Calculated properties

DFT (PBEsol) predicts that the iron cyanamide (112̄0) surface in P6₃/mmc (film thickness 6.1 Å) (remark: not the ground state) has a magnetic moment per atom of 0.7 μB per atom.
DFT (PBEsol) predicts that a (112̄0)-oriented film of GdPtP (about 10 Å thick, with lanthanum in place of the outermost gadolinium) has a magnetic moment per atom of 1.4 μB per atom.
r2SCAN meta-GGA gives the ScHfCo₂ (1 1 0) surface in P4/mmm (film thickness 8.8 Å) a magnetic moment per atom of 0.3 μB per atom.
DFT (PBEsol) gives Fe₅Al₃ in Cmmm a magnetic moment per atom of 0.4 μB per atom.
HSE06 hybrid DFT predicts that the BaOsF₆ (112̄0) surface in R3̄m (film thickness 3.8 Å) has a magnetic moment per atom of 0.2 μB per atom.
HSE06 hybrid DFT predicts that the GdCuGe (112̄0) surface in P6₃/mmc (film thickness 4.2 Å) has a magnetic moment per atom of 2.3 μB per atom.
HSE06 hybrid DFT predicts that a 2D sheet of AuCoF₆ in P1̄ (2 ML) has a magnetic moment per atom of 0.5 μB per atom.
HISS predicts that a 2D sheet of MgMn₂Cl₆ in C2/m (1L) (remark: not the ground state) has a magnetic moment per atom of 1.1 μB per atom.
HSE06 hybrid DFT predicts that NiPt in C2/m has a magnetic moment per atom of 0.7 μB per atom. In the lab, Ni0.5Pt0.5 (alloy, Fm-3m) shows a saturation moment per atom of 0.22 μB (average moment per atom).
DFT-LDA predicts that the (100) surface of LiFeCl4 in I-4 (8.4 Å film) has a magnetic moment per atom of 0.8 μB per atom.
r2SCAN+rVV10 gives thortveitite-type cobalt(II) pyroarsenate a magnetic moment per atom of 0.5 μB per atom.
DFT (PBEsol) predicts that the Mn₃Fe₄ (0 0 1) surface in I4/mmm (film thickness 9.8 Å) has a magnetic moment per atom of 2.3 μB per atom.